DFT results

Formula; Symmetry; System; experiment; Functional; Remark; net spin moment [Bohr magnetons per atom]
RhNi2Sn; P4/mmm; -; -; GGA-PBEsol; -; 0.11
AgCuF6; R-3; (11-20) biaxial strain, ε = +1.2%; -; PBEsol+U; doubtful: a missing or small moment may come from starting with too little spin, or none; 0.00
Co4GaSn3; Pmmm; -; -; AM05; -; 0.33
Ir2NiPt2; R-3m; -; -; r²SCAN; -; 0.25
Mo2AlSb3; P-4m2; -; -; GGA-PBEsol; -; 0.15
Mn2CoGa; F-43m; +3.6% (001) biaxial strain, out-of-plane dimension fixed; Mn2CoGa (F-43m): net moment = 0.512 μB/atom (at 2 K, by magnetometry, on a single crystal); rSCAN; -; 2.02
M'-gadolinium tantalate; -; (001) biaxial strain, ε = -1%; unstrained GdTaO4 (C2/c): saturation moment per atom = 1.147 μB (powder, saturating magnetisation at 2 K and 9 T); HSE06; -; 1.17
SrTbZn2Ga2; P-3m1; -; -; HISS; -; 1.02
Ti3CrN4; Pm-3m; -; -; r²SCAN; -; 0.31
Sr2ScRuO6; Fm-3m; using the Ba2ScRuO6 cell parameters; -; mBEEF; -; 0.30
L12 Fe3Pt; Pm-3m; -; saturation moment per atom = 2.24 μB (Cu3Au type, 0 K, ordered state); r²SCAN; -; 2.33
NbVF6; I4/mmm; -; -; AM05; -; 0.00
LaMnFeSi2; I-4m2; -; -; GGA-PBEsol; -; 0.51
monoclinic lithium manganese(III) oxide; -; -; -; PBEsol+SOC; not the ground state; 1.00
MnIn; P6/mmm; [11-20] axis strained uniaxially by -1%; -; optB86b-vdW; -; 1.52
SrRhF6; R-3; on the lattice of CaRhF6; -; vdW-DF-cx; -; 0.12
Na2Rh; Fm-3m; at 3 gigapascals; -; GGA-PBEsol; -; 0.00
Co3Ge2; R-3m; -; -; r²SCAN; -; 0.60
Sc2MnAgC; P4/mmm; -; -; GGA-PBEsol; -; 0.00
GdSc3In2N6; P3m1; -; -; SOGGA; -; 0.58
SrMnF6; R-3m; -; -; GGA-PBEsol; -; 0.38
Zr2CrFe3; R-3m; -; -; mTASK; not the ground state; 1.34
Ba3NiO4; R-3c; [11-20] axis strained uniaxially by -2.4%; -; r2SCAN+rVV10; -; 0.25
CsCl-type MnRh; -; -; -; GGA-PBEsol; -; 2.02